Simulation summary

* Li4SSe (11-20) [#166], 4.2 Å film: GGA-PBE ionization potential 5.17 eV
* Sc3GaN4 [Pm]: GGA-PBE lattice parameter along the a axis 4.544 Å, lattice constant b 3.622 Å, unit-cell parameter c 6.363 Å
* SnHfGe2O8 [#82], neutral hydrogen at an interstitial site, 24-atom cell, from the pure elements: GGA-PBEsol (remark: doubtful: it includes the strain energy of another functional's geometry) formation enthalpy 1.10 eV
* Pt6SiGe2 [#174]: DFT-LDA (remark: doubtful: it includes the strain energy of another functional's geometry) E_form -0.46 eV atom⁻¹
* HfSnS2Te2 [P3m1], Ga substituting for Sn, under -0.5% of biaxial strain in the (0001) plane, 1 in 4: PBE+D3(BJ) substitution energy -0.25 eV
* PtAlGa [F-43m]: MACE-MPA-0 (machine-learned potential) average volume per atom 17.7 Å^3/atom
* Zr3HfCN3 [#160], neutral hydrogen at an interstitial site, 32-atom cell: DFT-LDA DOS near EF (about ±0.4 eV) 0.297 states/eV per atom
* ZnGeN2 [P21/c]: PBE+D3(BJ) calculated energy gap 1.48 eV [expt.: ZnGeN2 (Pna21): band gap = 3.2 eV (powder, diffuse reflectance at room temperature)]
* orthorhombic CaBr2: GGA-PBEsol lattice parameter along the a axis 6.506 Å, lattice constant b 6.851 Å, unit-cell parameter c 4.304 Å, theoretical density 3.460 g/cm3, mean NN distance 2.871 Å, shortest interatomic distance 2.871 Å [expt.: a = 6.584, b = 6.871, c = 4.342 Å (diffraction, on the paper's own axes), density = 3.354 g/cm³ (C35)]
* chalcopyrite AlCuS2 (110), 7.6 Å film: PW91+U ionization potential 6.15 eV
* Sr2NiWO6 [I4/m]: GGA-PBE (remark: not the ground state) lattice parameter along the a axis 5.589 Å, unit-cell parameter c 8.013 Å, theoretical density 6.817 g/cm3, mean NN distance 2.082 Å, shortest interatomic distance 1.932 Å [expt.: a = 5.564, c = 7.902 Å (292 K, powder XRD); Sr2NiWO6 (tetragonal double perovskite, I4/m): density = 6.97 g/cm³ (powder, nanostructure, 292 K, X-ray density, nanocrystalline, 49 nm crystallites, XRD Rietveld refinement)]
* AlInGa2P3As [Pm]: r2SCAN meta-GGA modulus of rigidity (Hill average) 45.82 GPa, modulus of elasticity (Hill average) 115.4 GPa, mixing energy relative to In2Ga2P3As and Al2Ga2P3As in the Amm2 structure 11.71 meV/atom, polycrystalline Poisson's ratio ν (Hill average) 0.260, Vickers hardness predicted by an empirical model 6.918 GPa, longitudinal sound velocity vl (polycrystalline) 5.819 km s⁻¹
* Cs2NiO2 [I4/mmm], (110) surface, 12.3 Å film: PBE+U magnetic moment 0.40 μB per atom
* TaNi2 [I4/mmm], (110) surface, 4.5 Å film: GGA-PBE surface energy γ 2.02 J m⁻²
* Na2K3Cl5 [#71]: GGA-PBEsol bulk modulus K 21 GPa
* TaGaAs [C2]: GGA-PBEsol DOS near EF (about ±0.2 eV) 0.429 states/eV per atom
* AlGaO3 [#161]: PBE+D3 calculated minimum direct band gap 3.658 eV [expt.: AlGaO3 (alloy, R-3c): band gap = 6.45 eV (film, XPS energy-loss onset)]
* ZrTiGe2Si2 [C2]: RPBE DOS near EF (about ±0.4 eV) 0.346 states/eV per atom
* In2Al3As4Sb [Cm], neutral Sb interstitial, 30-atom cell: GGA-PBE maximum atomic displacement in the host lattice 1.617 Å
* tetragonal BaNi2As2 [I4/mmm], (101) surface, 11.5 Å film: GGA-PBEsol DOS near EF (about ±0.2 eV) 0.698 states/eV per atom
* GaIn3Te2Se2 [#156], tellurium-site antimony (site 1 of 2), 1 in 8: PBE+D3(BJ) (remark: doubtful: the moment doesn't fit the electron count, so bands are partly filled on this k-mesh) total magnetic moment per cell 0.526 μB, maximum site-projected spin moment 0.031 μB
* Ga3Al2P4As [R3m]: HSE06 hybrid DFT calculated energy gap 1.98 eV
* GeSb2SeTe3 [#160], two-dimensional structure, 1 layer: DFT-LDA (remark: doubtful) EA 4.41 eV
* Cr2Cl3Br3, two-dimensional structure: DFT-LDA magnetic moment 0.75 μB per atom
* MoReS4 [Pm], sheet, 3 layers: r2SCAN+D3(BJ)-ATM DOS near EF (about ±0.2 eV) 0.505 states/eV per atom
* H4NF phase I, nitrogen-site silicon, 1 in 6: PET-OMat-S (machine-learned potential) substitution energy 4.78 eV
* cristobalite-like BAsO4 (100), 6.9 Å film: r2SCAN meta-GGA EA 3.36 eV
* AlInMnO4 [#74], neutral missing oxygen atom (next to 2 Al, 1 In and 1 Mn), 28-atom cell: GGA-PBEsol (remark: not the ground state) mean radial displacement of the defect's first coordination shell (positive outward) -0.028 Å, maximum atomic displacement in the host lattice 0.728 Å
* PbSn3SeS3 [#123]: GGA-PBE (remark: doubtful) modulus of rigidity (Hill average) 29.42 GPa, modulus of elasticity (Hill average) 74.49 GPa, polycrystalline Poisson's ratio ν (Hill average) 0.266, longitudinal sound velocity vl (polycrystalline) 3.970 km s⁻¹, transverse elastic wave velocity in the polycrystal 2.241 km s⁻¹, elastic Debye temperature θD 250.0 K
* Zn2CdMgO4 [#6], neutral cadmium-on-magnesium antisite defect, 32-atom cell, from the pure elements: r2SCAN meta-GGA formation enthalpy 3.41 eV
* beta-MoB [#63]: DFT-LDA DOS near EF (about ±0.4 eV) 0.427 states/eV per atom
* V2InYO8 [#82], neutral missing oxygen atom (3-fold site), 24-atom cell, from the pure elements: r2SCAN meta-GGA formation enthalpy 4.70 eV